With hybrid DFT (HSE06), we obtain for CaSnO3 [R3c] a density of 5.448 g/cc, an average nearest-neighbor distance of 2.093 Å, an a of 5.596 Å, a lattice parameter c of 13.95 Å and a mean Sn-site bond distance (CN = 6) of 2.062 Å. In experiments on CaSnO3 (perovskite type, Pnma), the density is 5.572 g/cm³ (X-ray cell volume).
With DFT (r2SCAN), we obtain for CoMn [R-3m] a density of 9.301 g/cc, an average nearest-neighbor distance of 2.424 Å, an a of 2.428 Å, a lattice parameter c of 23.90 Å and a mean Co-site bond distance (CN = 12) of 2.433 Å.
With DFT (r2SCAN), we obtain for LuInP2O8 [I-4m2] a density of 5.894 g/cc, an average nearest-neighbor distance of 1.656 Å, an a of 6.752 Å, a lattice parameter c of 5.929 Å, an average distance between Lu and its 8 nearest neighbours of 2.286 Å and an average distance between In and its 8 nearest neighbours of 2.279 Å.
Calculations on YInO3 [P63/mmc] with hybrid DFT (HSE06) yield a density of 5.942 g/cc, an average nearest-neighbor distance of 2.144 Å, an a of 3.628 Å, a lattice parameter c of 12.35 Å and a mean Y-site bond distance (CN = 6) of 2.311 Å.
Calculations on PtFe2Ni [R-3m, #166] with DFT (r2SCAN) yield a density of 11.87 g/cc, an average nearest-neighbor distance of 2.540 Å, an a of 2.652 Å, a lattice parameter c of 25.19 Å and a mean Pt-site bond distance (CN = 12) of 2.674 Å.
With DFT (r2SCAN), we obtain for KBaBi [F-43m, #216] a density of 4.372 g/cc, an average nearest-neighbor distance of 3.623 Å, an a of 8.366 Å and a mean Bi-site bond distance (CN = 8) of 3.623 Å.
With hybrid DFT (HSE06), we obtain for ZnSnF6 [R-3] a density of 4.251 g/cc, an average nearest-neighbor distance of 1.977 Å, an a of 5.395 Å, a lattice parameter c of 13.86 Å and a mean Zn-site bond distance (CN = 4) of 2.033 Å. In the lab, it shows a = 5.216, c = 13.801 Å (diffraction).
With DFT (r2SCAN), we obtain for pyrochlore lutetium titanate [Fd-3m, #227] (+0.5% (001) biaxial strain) a density of 7.361 g/cc, an average nearest-neighbor distance of 2.012 Å, a shortest O–neighbor distance in the first coordination shell of 1.951 Å, a d_max from O to its first coordination shell of 2.170 Å and a lattice strain perpendicular to the (001) planes of -0.329 %. Experiment gives unstrained Lu2Ti2O7 (Fd-3m) a density of 7290 kg/m³.
With DFT (r2SCAN), we obtain for Fe2CuPt [P4/mmm, #123] a density of 11.98 g/cc, an average nearest-neighbor distance of 2.581 Å, an average distance between Fe and its 12 nearest neighbours of 2.629 Å and an average distance between Cu and its 12 nearest neighbours of 2.629 Å.
Calculations on CdN6 [C2, #5] with DFT (r2SCAN) yield a density of 3.255 g/cc, an average nearest-neighbor distance of 1.315 Å, an a of 13.94 Å, a lattice parameter c of 5.434 Å, a β angle of the conventional unit cell of 102.6 deg and an average distance between Cd and its 4 nearest neighbours of 2.279 Å. When CdN6 (phase not stated) is measured, the density is 3.24 g/cm³ (orthorhombic).
With DFT (r2SCAN), we obtain for CsRb2Bi3Te2SSe3 [Cm, #8] a density of 5.796 g/cc, an average nearest-neighbor distance of 3.064 Å, an a of 7.612 Å, a length of lattice vector b of 13.23 Å, a lattice parameter c of 8.652 Å and a β angle of the conventional unit cell of 106.8 deg.
With DFT (r2SCAN), we obtain for ordered Zr0.5Ti0.5S2 [P-1, #2] a density of 3.835 g/cc, an average nearest-neighbor distance of 2.456 Å, an a of 6.019 Å, a length of lattice vector b of 6.229 Å, a lattice parameter c of 6.265 Å and an average distance between Ti and its 7 nearest neighbours of 2.514 Å.